{"formula": "rhombohedral AlLaO₃", "sg": "R3̄c, #167", "case": "[11̄00]–[112̄0] shear strain: +2.25%", "xc": "HSE06 hybrid DFT", "calculated band gap E_g [eV]": 5.06, "experimental value": "unstrained AlLaO3 (R-3c): band gap 5.6 eV (single crystal, optical measurement)"}
{"formula": "Mg5SSe4", "sg": "I4/mmm", "case": "+1.5% biaxial strain in the (001) plane", "xc": "GW (G0W0@r2SCAN)", "calculated band gap E_g [eV]": 3.22}
{"formula": "AuSrBaAs", "sg": "F4̄3m, #216", "xc": "r2SCAN+rVV10", "calculated band gap E_g [eV]": 0.76}
{"formula": "NaAg3HfS4", "sg": "P-43m", "xc": "HSE06 hybrid DFT", "calculated band gap E_g [eV]": 2.40}
{"formula": "Gd5AsSb4", "sg": "I4/mmm", "case": "on the lattice of Y5AsSb4", "xc": "DFT (PBEsol)", "calculated band gap E_g [eV]": 0.00}
{"formula": "Na2HgCl4", "sg": "Cmmm", "xc": "HSE06 hybrid DFT", "calculated band gap E_g [eV]": 3.77}
{"formula": "Na2AgPO4", "sg": "I-42m", "xc": "v2-sregTM", "calculated band gap E_g [eV]": 1.70}
{"formula": "AlTaHf", "sg": "Ima2, #46", "xc": "HSE06 hybrid DFT", "calculated band gap E_g [eV]": 0.00}
{"formula": "Rb2Mg3GeP4", "sg": "C222", "xc": "evGW@r2SCAN", "calculated band gap E_g [eV]": 2.37}
{"formula": "EuAl2GaSi", "sg": "I4mm", "xc": "HSE06 hybrid DFT", "calculated band gap E_g [eV]": 0.00}
{"formula": "PtRh₂W₃", "sg": "P3m1, #156", "xc": "r2SCAN meta-GGA", "calculated band gap E_g [eV]": 0.00}
{"formula": "VTiGe", "sg": "I4/mmm, #139", "case": "uniaxial strain ∥ [100]: +0.5%", "xc": "DFT (PBEsol)", "calculated band gap E_g [eV]": 0.00}
{"formula": "GaIn₄P₅", "sg": "I4̄, #82", "case": "uniaxial strain ∥ [100]: -1.5%", "xc": "HSE06 hybrid DFT", "calculated band gap E_g [eV]": 1.55, "experimental value": "unstrained Ga0.2In0.8P (alloy, F-43m): band gap 1.54 eV (single crystal, 300 K, direct, absorption)"}
{"formula": "Zn₄Cd₂S₃Se₃", "sg": "P3m1, #156", "case": "biaxial ε_∥ = +0.5%, (101̄0) plane", "xc": "HSE06 hybrid DFT", "calculated band gap E_g [eV]": 1.67}
{"formula": "Zn₂Be₂STe₃", "sg": "Pmm2, #25", "xc": "HSE06 hybrid DFT", "calculated band gap E_g [eV]": 2.37}
{"formula": "AgCl", "sg": "P63/mmc", "xc": "HSE06 hybrid DFT", "calculated band gap E_g [eV]": 2.35, "experimental value": "AgCl (face-centred cubic, Fm-3m): band gap 3.3 eV"}